DFT results

trigonal SrMgHg$_2$In$_2$ (P$\bar{3}$m1) was studied in WC, where its cell volume per atom equals 25.5 Å³ per atom.

Within MACE-MPA-0 (machine-learned potential), Ba3Sc2Cu2O5S2 (I4/mmm) (-1% biaxial strain in the (110) plane) is found to have a cell volume per atom of 16.8 Å³ per atom.

orthorhombic C$_5$H$_{12}$Cl$_2$N$_2$Pd (P2$_1$2$_1$2$_1$) (at a pressure of 1.5 GPa) was studied in r2SCAN+rVV10, where its cell volume per atom equals 8.9 Å³ per atom. Experiment gives C5H12Cl2N2Pd (P212121) at ambient pressure a volume of 10.13 Å³/atom (150 K, diffraction).

rhombohedral Ti$_2$Se$_3$ (R$\bar{3}$m) (+2% axial strain in the [11$\bar{2}$0] direction) was studied in BEEF-vdW, where its cell volume per atom equals 22.1 Å³ per atom.

Within HSE, Ta2PdSb3 (P-4m2) is found to have a cell volume per atom of 20.0 Å³ per atom.

cubic Cu$_9$Se$_8$ (Fm$\bar{3}$m) was studied in GGA-PBEsol, where its cell volume per atom equals 18.3 Å³ per atom.

orthorhombic BeMg$_2$SeTe$_2$ (Imm2) (biaxially strained by -2.4% in the (010) plane) was studied in PET-OMat-S (machine-learned potential), where its cell volume per atom equals 27.0 Å³ per atom.

tetragonal PbO$_2$ (I4/m) was studied in PET-MAD-S 1.6 (machine-learned potential), where its cell volume per atom equals 17.8 Å³ per atom. Measurements on PbO2 (P42/mnm) find a volume of 13.88 Å³/atom (diffraction).

Within MACE-MPA-0 (machine-learned potential), CoCr$_2$O$_4$ spinel (remark: not the ground state) is found to have a cell volume per atom of 10.7 Å³ per atom. Measurements on it find a volume of 10.34 Å³/atom (diffraction).

Within r²SCAN, monoclinic Sr$_2$YScAg$_4$Zn$_4$ (C2/m) is found to have a cell volume per atom of 22.8 Å³ per atom.

tetragonal NaAu$_3$ZrTe$_4$ (P$\bar{4}$2m) (biaxially strained by -1.2% in the (100) plane) was studied in GGA-PBEsol, where its cell volume per atom equals 29.3 Å³ per atom.

Within r2SCAN+D3(BJ)-ATM, triclinic C$_8$H$_{10}$INO (P$\bar{1}$) is found to have a cell volume per atom of 10.3 Å³ per atom.